Calculated properties

Q: What does r2SCAN+rVV10 give for CoC₂N₂S₂ [C2/m, #12] (under an applied pressure of 0.5 GPa)?
A: The atomic volume is 16 Å^3/atom.
In the lab, CoC2N2S2 (C2/m) at ambient pressure shows a volume of 16.55 Å³/atom (2 K, diffraction).

Task: estimate the PBEsol result for NiZn₂Al₆ [P-62m, #189].
Answer: D(E) averaged from about 0.2 eV below to about 0.2 eV above E_F 0.301 states/eV per atom

Q: What does r2SCAN give for K4ZnNiSe4 [C2/m] (remark: doubtful)?
A: The harmonic average of the effective mass of holes over crystal directions is 0.631 m₀.

Task: estimate the HSE06 result for Ag₉Pt [P4/mmm, #123].
Answer: atomic volume 17 Å^3/atom

Task: estimate the PBEsol result for hexagonal close-packed aluminum.
Answer: softest optical mode frequency at q = 0 (negative if unstable) 146.3 cm-1

Q: What does HSEsol give for La2Au [R-3m]?
A: The calculated bandgap energy is 0.0 eV.

Task: estimate the PET-OMAD-S+D3(BJ) (machine-learned potential) result for N [C2/c].
Answer: atomic volume 23 Å^3/atom

Task: estimate the r2SCAN+D3(BJ)-ATM result for Cd5SSe4 [I-4m2].
Answer: average electron effective mass 0.11 m₀

Task: estimate the r2SCAN result for ScCa₂BiO₆ [R3, #146] (remark: without LO-TO splitting).
Answer: highest optical phonon frequency at Γ 674 cm-1

Q: What does PBEsol give for ScInAl₂O₆ [P-3m1, #164]?
A: The C13 is 143.4 GPa, the C33 is 314.0 GPa, the C44 is 124.2 GPa, the Hill-averaged Poisson ratio is 0.293, the isotropic aggregate V_P is 8.266 km/s and the transverse acoustic velocity v_T in polycrystalline form is 4.475 km/s.

Q: What does v2-sregTM give for NaAgYInI₆ [R3, #146] (under biaxial strain of -2% in the (0001) plane)?
A: The calculated minimum direct band gap is 2.586 eV.

Q: What does WC give for moncheite (platinum ditelluride) (+0.75% [1-100]/[11-20] shear strain)?
A: The D(E) averaged from about 0.2 eV below to about 0.2 eV above E_F is 0.420 states/eV per atom and the mean magnitude of the group velocity on the Fermi surface is 5.134 10⁵ m/s.

Task: estimate the PET-MAD-S 1.6 (machine-learned potential) result for ScHfZr₂N [P4/mmm, #123].
Answer: compression modulus 107 GPa

Task: estimate the r2SCAN+rVV10+SOC result for iridium monoboride [Cmcm, #63].
Answer: atomic volume 10 Å^3/atom

Q: What does HISS give for CaCuCN [P4/nmm, #129]?
A: The D(E) averaged from about 0.2 eV below to about 0.2 eV above E_F is 0.281 states/eV per atom.

Task: estimate the PBEsol result for CaTl₂I₄ [C2/m, #12] (under an applied pressure of 3 GPa) (remark: without LO-TO splitting).
Answer: highest optical phonon frequency at Γ 202 cm-1